{"formula": "Pt4NbV3", "sg": "I4/mmm", "xc": "SevenNet-0 (machine-learned potential)", "volume [Å³ per atom]": 15}
{"formula": "rhombohedral LuC3O6H3", "sg": "R3m", "xc": "vdW-DF-cx", "volume [Å³ per atom]": 9}
{"formula": "rhombohedral HgInPSe", "sg": "R3m", "xc": "DFT (PBEsol)", "volume [Å³ per atom]": 27}
{"formula": "tetragonal Mn3AuN", "sg": "P-4m2", "xc": "SevenNet-0 (machine-learned potential)", "remark": "doubtful", "volume [Å³ per atom]": 12}
{"formula": "tetragonal V5Co", "sg": "P4/mmm", "xc": "r2SCAN+rVV10", "volume [Å³ per atom]": 13}
{"formula": "cubic HfRu3B", "sg": "Pm-3m", "xc": "MS2", "volume [Å³ per atom]": 14}
{"formula": "W2GaC", "sg": "R3m", "case": "+2.4% biaxial strain in the (0001) plane", "xc": "PET-OMAD-S (machine-learned potential)", "volume [Å³ per atom]": 13}
{"formula": "Sb2Se2Te", "sg": "R-3m", "case": "at 1.5 GPa", "xc": "PET-OMAD-S+D3(BJ) (machine-learned potential)", "volume [Å³ per atom]": 26, "measured": "Sb2Se2Te (R3m) at ambient pressure: volume 28.79 Å³/atom (diffraction)"}